Computed values

compound, space group, case, functional, remark, result, measured
Pt3NiGe2Si2, Pm, +1.2% uniaxial strain along [001], DFT-PBEsol, -, calculated band gap 0.00 eV, -
fcc nickel, -, -, DFT (r2SCAN), -, volume 10.5 Å³/atom, volume = 10.94 Å³/atom (diffraction)
InAl5N6, P3m1, -, DFT-PBEsol, without LO-TO splitting, highest-frequency Γ mode without LO–TO splitting 838 cm^-1, -
Co1 In1 Sn2, "P-6m2, hexagonal", -, DFT (r2SCAN), -, mass density 7.790 g/cc; average nearest-neighbour interatomic distance 2.639 Å; unit-cell parameter a 4.250 Å; lattice parameter c 11.21 Å; Co-site bond length averaged over the 8 nearest neighbours 2.633 Å, -
Al3 As4 Ga5 P4, "Cm, monoclinic", -, SevenNet-l3i5+D3(BJ) (machine-learned potential), -, E_f -0.42 eV/atom, -
Mo1 Si4 W1, "P2, monoclinic", "biaxial ε∥ = +2%, (001) plane", DFT (LDA), -, calculated band gap 0.00 eV, -
Ga1 In1 O3, "C2/m, monoclinic", -, WC, -, CBM effective mass 0.18 m₀, -
V2CoNiSi2, R3m, -, DFT (LDA), -, density of states within about 0.2 eV of the Fermi energy 1.066 states/eV per atom; maximum site-projected spin moment 0.000 μB, -